DFT results

cesium palladium hydride (Cs₂PdH₂) (space group I4/mmm)
functional: MS2
volume: 27.0 Å³ per atom

gallium phosphide (GaP) (space group I4/m), pressure: 1 GPa
functional: r²SCAN
volume: 18.2 Å³ per atom
experiment: GaP (F-43m) at ambient pressure: volume = 20.24 Å³/atom (diffraction)

SiO₂ (space group Ibam), pressure: 6 GPa
functional: PET-MAD-S 1.6+D3(BJ) (machine-learned potential)
volume: 10.8 Å³ per atom
experiment: SiO2 (P3221) at ambient pressure: volume = 12.56 Å³/atom (diffraction)

Na4Cd2S2TeSe (space group Cm)
functional: PET-OMat-S (machine-learned potential)
volume: 25.9 Å³ per atom

tungsten rhodium carbide (W₂RhC) (space group P6₃/mmc)
functional: r²SCAN
volume: 13.0 Å³ per atom

gamma'-MoC
functional: HSE
volume: 10.2 Å³ per atom

NbRuCuAl intermetallic (space group F4̄3m)
functional: PET-OMAD-S (machine-learned potential)
volume: 14.2 Å³ per atom

NaCl-type SnS
functional: GGA-PBEsol
volume: 23.7 Å³ per atom
experiment: volume = 24.39 Å³/atom (diffraction)